r2SCAN meta-GGA predicts that rhombohedral LaB$_2$C (space group R$\bar{3}$m) has a magnetic moment of 0.00 μB/atom.
HSE06 hybrid DFT gives trigonal ThOF$_2$ (space group P$\bar{3}$c1) a computed least direct gap of 7.18 eV.
r2SCAN meta-GGA gives K3LaF6 (space group P21/c) a density of 3.11 g/cm³, an energy above competing phases of 64 meV/atom and a cohesive energy of 4.70 eV/atom.
RPBE predicts that the (001) surface of CuAu5As (space group P4/mmm) (remark: relaxed again to a volume 9% larger than its try's) has an adsorption energy of COOH by RPBE of 0.20 eV, an adsorption energy of HCOO by RPBE of 0.18 eV and an adsorption energy of COOH less that of HCOO by RPBE of 0.02 eV.
r2SCAN meta-GGA predicts that monoclinic Li$_7$AlNb$_2$O$_{10}$ (space group P2/c) has a volume of 9.1 Å³/atom.
the study of doping limits (r2SCAN, against HSE06's band edges) gives monoclinic InGeF$_7$ (space group P2$_1$) a p-type doping limit above the valence-band top of 0.88 eV.
r2SCAN+rVV10 gives rhombohedral Na$_7$O$_3$(OH) (space group R3m) a density of 2.29 g/cm³, an energy above competing phases of 46 meV/atom and a cohesive energy of 3.16 eV/atom.
r2SCAN meta-GGA predicts that orthorhombic MoCoB (space group Pnma) has a volume of 10.1 Å³/atom. As measured, it has a volume of 10.39 Å³/atom (diffraction).
r2SCAN meta-GGA gives orthorhombic LaYN$_2$ (space group Pna2$_1$) a bulk modulus of 99 GPa.
derived from HSE06, and from the study of a defect (r2SCAN+rVV10, against HSE06's band edges) predicts that Ga on the Ge site ($\mathrm{Ga_{Ge}}$) in trigonal ZnGe$_2$I$_6$ (space group P$\bar{3}$m1) has a distance of the dopant's acceptor level from the nearer band edge of 1.03 eV.
r2SCAN meta-GGA predicts that cubic IrPtZn$_2$ (space group Fm$\bar{3}$m) has a shear modulus of 84.5 GPa and a Young's modulus of 225 GPa.
r2SCAN meta-GGA predicts that hexagonal ZnMoN$_2$ (space group P6$_3$mc) has a formation energy of -0.43 eV/atom.
r2SCAN meta-GGA gives body-centered tetragonal In a volume of 26.4 Å³/atom. When it is measured, the volume is 25.49 Å³/atom (diffraction).
r2SCAN+U predicts that hexagonal MoO$_3$ (space group P6$_3$) has a magnetic moment of 0.00 μB/atom.
r2SCAN+U gives monoclinic Ni$_{15}$VSi$_8$O$_{32}$ (space group Cm) a shear modulus of 80 GPa and a Young's modulus of 206 GPa.
r2SCAN meta-GGA predicts that TcAl15Cu8Ag8S32 (space group #81) has a density of 3.82 g/cm³, an energy above competing phases of 72 meV/atom and a cohesive energy of 4.11 eV/atom.
GGA-PBEsol gives tetragonal ordered Cs$_{0.75}$K$_{0.25}$RaBiTeO$_6$ (space group P$\bar{4}$2m) a bulk modulus of 113 GPa.
r2SCAN+rVV10 gives tetragonal SrPb$_2$Bi (space group P4/mmm) a formation energy of -0.48 eV/atom.
r2SCAN+rVV10 gives rhombohedral SnCN$_2$ (space group R$\bar{3}$m) a magnetic moment of 0.00 μB/atom.
r2SCAN meta-GGA predicts that Ni2GeAs (space group P-6m2) has a volume of 13.9 Å³/atom.
r2SCAN+rVV10 gives monoclinic Mg$_2$Cd$_5$Zn$_2$S$_9$ (space group C2) a volume of 23.1 Å³/atom.
r2SCAN+rVV10 gives orthorhombic NaTe$_2$ (space group Pnnm) a magnetic moment of 0.00 μB/atom.
r2SCAN meta-GGA predicts that BaTiSi3O9 (space group P-6c2) has a density of 3.66 g/cm³, an energy above competing phases of -22 meV/atom and a cohesive energy of 6.49 eV/atom. In experiments on it, the density is 3.7 g/cm³ (benitoite).
r2SCAN meta-GGA gives Ba4HfO6 (space group R-3c) a shear modulus of 40 GPa and a Young's modulus of 103 GPa.
HSE06 hybrid DFT gives half-Heusler SmPtSb (remark: 4f levels left out) a computed band gap of 0.89 eV.
HSE06 hybrid DFT predicts that orthorhombic La$_2$ZrTe$_4$Se (space group Pnma) has a computed band gap of 1.21 eV.
G0W0@r2SCAN predicts that trigonal TlGeAsO$_6$ (space group P$\bar{3}$1c) has a computed band gap by G0W0 of 2.75 eV.
r2SCAN meta-GGA predicts that rhombohedral Mg$_3$Ga$_9$As$_{11}$ (space group R3m) has a computed band gap of 0.55 eV.
HSEsol gives BaSrAlTaO6 (space group F-43m) a computed least direct gap of 5.22 eV, a density of 7.36 g/cm³ and an energy above competing phases of 8 meV/atom.
HSE06 hybrid DFT gives triclinic NiHf$_{11}$O$_{24}$ (space group P$\bar{1}$) a computed band gap of 2.25 eV.
GGA-PBEsol predicts that tetragonal Rh$_2$TiSn (space group I4/mmm) has a volume of 15.3 Å³/atom.
r2SCAN+U predicts that Ni2TiSi2O8 (space group P21/c) has a computed least direct gap of 2.80 eV.